{"formula": "GaAlN2", "sg": "P4/mmm", "case": "(110) surface, 4.1 Å film", "xc": "rSCAN", "remark": "doubtful: it includes the strain energy of another functional's geometry", "surface energy γ [J m-2]": 1.3}
{"formula": "tetragonal PbZnO₂", "sg": "P4mm, no. 99", "case": "2D sheet, 2 layers", "xc": "LDA", "hole effective mass (harmonic mean over directions) [m_e]": 0.543}
{"formula": "rhombohedral ScGa₂AlO₆", "sg": "R3, no. 146", "case": "Cd_Ga (site 2 of 2), 1 in 8", "xc": "PET-OMat-S (machine-learned potential)", "substitutional energy [eV]": 3.4}
{"formula": "BiSb3Se3Te3", "sg": "Cm", "case": "sheet, 1 layer", "xc": "PBE+D3", "remark": "doubtful", "hole effective mass (harmonic mean over directions) [m_e]": 0.860}
{"formula": "trigonal Ba₃SrNb₂O₉", "sg": "P3̄m1, no. 164", "case": "Ti_Nb, 1 in 4", "xc": "GGA-PBE", "remark": "doubtful: the moment doesn't fit the electron count, so bands are partly filled on this k-mesh", "theoretical largest energy gap near the Fermi level [eV]": 2.846, "theoretical HOMO-LUMO gap [eV]": 0.000}
{"formula": "BaHCl", "sg": "P4/nmm", "case": "(100) surface, 4.4 Å film", "xc": "GGA-PBE", "vertical distance between the film's topmost and bottommost nuclei [Å]": 2.846, "shortest interatomic distance [Å]": 2.567}
{"formula": "Mg4SnSiO8", "sg": "F-43m", "case": "neutral Sn-on-Mg antisite, 28-atom cell", "xc": "B3LYP", "remark": "doubtful", "theoretical largest energy gap near the Fermi level [eV]": 2.248}
{"formula": "In2SeS", "sg": "P3m1", "case": "sheet, 1 layer", "xc": "HSE06@PBE", "theoretical energy band gap [eV]": 2.5}
{"formula": "orthorhombic Ti₂PtPdSi₂", "sg": "Pmn2₁, no. 31", "xc": "GGA-PBE", "formation energy per atom [eV/atom]": -0.9}
{"formula": "magnesium metasilicate", "case": "film with its surfaces parallel to the (100) planes, about 12 Å thick (on the ordered crystal's own axes), with Se for the outermost O", "xc": "vdW-DF-C09", "EA [eV]": 3.3}
{"formula": "rhombohedral bismuth selenide", "sg": "R3̄m, no. 166", "case": "2D sheet, 2 layers", "xc": "PBEsol+D3", "theoretical minimum direct energy gap [eV]": 0.448, "experimental value": "Bi2Se3 (tetradymite-type layered, R-3m): optical gap = 0.58 eV (few layers, film, 4 layers, optical absorption)"}
{"formula": "alpha-Ta2C", "sg": "P-3m1", "case": "neutral Ta interstitial, 27-atom cell", "xc": "WC", "density of electronic states g(E) within roughly 0.4 eV on either side of the Fermi level [states/eV per atom]": 0.330}
{"formula": "WMoS3Se", "sg": "P3m1", "case": "neutral W-on-Mo antisite, 24-atom cell", "xc": "rev-vdW-DF2", "mean radial shift ⟨Δr⟩ of the defect's first neighbours (negative if inward) [Å]": 0.002, "max. displacement of host atoms [Å]": 0.005}
{"formula": "orthorhombic NaAlSi", "sg": "Cmme, no. 67", "case": "Sn_Si, under -1% of biaxial strain in the (110) plane, 1 in 8", "xc": "rSCAN", "density of electronic states g(E) within roughly 0.4 eV on either side of the Fermi level [states/eV per atom]": 0.118}
{"formula": "monoclinic Pt₃TeS₃Se₂", "sg": "Cm, no. 8", "case": "Se_S× (site 1 of 3), 27-atom cell, from the pure elements", "xc": "PBE+D3(BJ)", "E_f [eV]": 0.1}
{"formula": "trigonal TiCoNiSi₆", "sg": "P3m1, no. 156", "case": "Co_Si× (next to 3 Co, 6 Si and 1 Ti), 36-atom cell, from the pure elements", "xc": "GGA-PBEsol", "E_f [eV]": 0.9}